DFT results

Compound	Symmetry	Case	Method	Remark	Formation enthalpy [eV per atom]	measured
orthorhombic NbCoSi	Pnma	-	PET-OMat-S (machine-learned potential)	-	-0.72	-
cubic TiNi₅	F4̄3m	-	DFT (LDA)	-	-0.26	-
TiPd2In	Fm-3m	-	MS-B86bl	doubtful: it includes the strain energy of another functional's geometry	-0.65	-
rhombohedral KRhSe₂	R3m	-	BEEF-vdW	-	-0.70	-
monoclinic GeSiO₄	P2₁/c	-	DFT-PBEsol	-	-2.23	-
trigonal LaAlSi₂	P3̄m1	-	BEEF-vdW	doubtful: it includes the strain energy of another functional's geometry	-0.50	-
monoclinic Mg₃La₄Co₂	P2/m	-	SevenNet-l3i5 (machine-learned potential)	-	-0.16	-
tetragonal TiAl (titanium monoaluminide)	I4₁/amd	-	MS-B86bl	doubtful: it includes the strain energy of another functional's geometry	-0.38	TiAl (P4/mmm): formation enthalpy -72.8 kJ/mol, or -0.3773 eV/atom (298 K)
orthorhombic Au₃InSb₂	Cmcm	-	GAM	doubtful: it includes the strain energy of another functional's geometry	0.11	-
monoclinic In₃GaAs₂SbP	C2	-	MACE-MPA-0 (machine-learned potential)	-	-0.22	-
SnGe3	R3m	-	optB86b-vdW	doubtful: it includes the strain energy of another functional's geometry	0.04	-
monoclinic Ti₁₀PdPt	C2/m	-	PET-OMAD-S (machine-learned potential)	-	-0.29	-
tetragonal CaNi₄Si₂	I4/mcm	-	DFT-PBEsol	-	-0.58	-
TiSb	P213	-	DFT-HSE06	-	-0.57	TiSb (P63/mmc): formation enthalpy -126.6 kJ/mol (powder, 298 K, high-temperature direct synthesis calorimetry)
monoclinic CsCuAs	C2/m	-	N12	doubtful: it includes the strain energy of another functional's geometry	-0.18	-
V2CdBr6	C2/m	sheet, 1 layer	r2SCAN+D3(BJ)-ATM	not the ground state	-1.33	-
tetragonal BaSr₃CaZn	I4/mmm	-	MS-B86bl	doubtful: it includes the strain energy of another functional's geometry	-0.03	-
monoclinic InLaSe₃	P2₁/m	-	DFT-PBEsol	-	-1.19	-
HfRu2Si2	I4/mmm	-	r2SCAN+SOC	-	-0.78	-
tetragonal Hf₄AlP	I422	-	DFT-PBEsol	-	-0.72	-
monoclinic AgBrCl	Cm	two-dimensional (2D) nanosheet, 1L nanosheet	rVV10	-	-0.41	-
monoclinic Pb₃SSe₂	C2/c	-	DFT-HSE06	doubtful: it includes the strain energy of another functional's geometry	-0.59	-
trigonal Ca₂Pd₉Sb₄	P3̄m1	-	DFT-HSE06	-	-0.74	-
Ni4S	P-421c	-	PET-OMat-S (machine-learned potential)	-	-0.11	-